InGaP₂ in P3m1, ε_biax = -1.5% in the (0001) plane
functional: GW (G₀W₀@PBE)
calculated electronic band gap: 1.57 eV
experimental value: unstrained InGaP2 (alloy, F-43m): band gap 1.9 eV (295 K)

Al₅InAs₆ in Cm, in the unit cell of InGa₅As₆
functional: HSE06@PBE
calculated electronic band gap: 2.06 eV

cubic perovskite strontium hafnate
functional: HSE06 hybrid DFT
calculated electronic band gap: 5.30 eV
experimental value: band gap 6.1 eV (cubic perovskite)

MoSeTe in P6̄m2, ε_biax = +2.4% in the (0001) plane
functional: DFT (PBEsol)
calculated electronic band gap: 0.27 eV

Cs₂TeCl₆ (cesium tellurium chloride) in Fm3̄m, in the unit cell of Rb₂TeCl₆
functional: HSE06@PBE
calculated electronic band gap: 3.26 eV
experimental value: unstrained Cs2TeCl6 (Fm-3m): optical gap 2.51 eV (powder, optical absorption edge)

Pt₄Tl₂Bi₃Cl₃, 2D form
functional: GLLB-SC
calculated electronic band gap: 2.42 eV

AuScSTe in R3m, on the lattice of AuAlSTe
functional: DFT-LDA
calculated electronic band gap: 0.00 eV

PtCu₄ in Immm, ε_biax = +0.8% in the (001) plane
functional: WC
calculated electronic band gap: 0.00 eV

LaYS₃ (lanthanum yttrium sulfide) in P3m1, under uniaxial strain of +3.6% in the [0001] direction, other dimensions fixed
functional: DFT (PBE)
calculated electronic band gap: 2.14 eV
experimental value: unstrained LaYS3 (P21/m): band gap 2.0 eV (at an unstated temperature)

SnSi3Ge4 in Pmm2
functional: DFT (PBEsol)
calculated electronic band gap: 0.19 eV

Fe₄N (tetrairon nitride) in Pm3̄m, in the unit cell of V₄N
functional: BLYP
calculated electronic band gap: 0.00 eV

Ti₂W in Cmmm
functional: DFT (PBE)
calculated electronic band gap: 0.00 eV

SnGeSi5C5 in Cm, +2% biaxial strain in the (001) plane
functional: r2SCAN+rVV10
calculated electronic band gap: 0.00 eV

PdS2 in Pa-3, on the lattice of PdSe2
functional: HSE03
calculated electronic band gap: 0.00 eV
experimental value: unstrained PdS2 (Pbca): band gap 0.7 eV

LiAgAsCl in Pmmn
functional: PBE+D3
calculated electronic band gap: 0.00 eV

CeOS in F4̄3m
functional: HSE06 hybrid DFT
calculated electronic band gap: 2.19 eV

B3 beryllium telluride
functional: GW (G₀W₀@PBEsol)
calculated electronic band gap: 2.82 eV
experimental value: band gap 2.8 eV (zinc blende, 300 K, indirect, optical reflection)

Sc3GaN4 in P4/mmm, +2.4% shear strain between [100] and [001]
functional: PBE0
calculated electronic band gap: 1.92 eV

perovskite barium zirconium sulfide, ε_biax = -3% in the (010) plane
functional: DFT (PBE)
calculated electronic band gap: 0.84 eV
experimental value: unstrained BaZrS3 (Pnma): band gap 1.94 eV (powder)

Sc₃TiO₆ in P6̄2m, in the unit cell of Y₃TiO₆
functional: DFT (PBEsol)
calculated electronic band gap: 0.00 eV

AgCuGa₂Se₄ in I4̄
functional: HSE06 hybrid DFT
calculated electronic band gap: 1.30 eV

GeSiO4 in P21, +1.5% uniaxial strain along [100]
functional: HSE06@PBE
calculated electronic band gap: 6.09 eV

In2AlP2As in P3m1, +1.5% biaxial strain in the (0001) plane
functional: GW (G₀W₀@PBE)
calculated electronic band gap: 1.14 eV

InGa₂AlO₆ in R3, ε_biax = -1% in the (0001) plane
functional: HSE06@PBE
calculated electronic band gap: 4.15 eV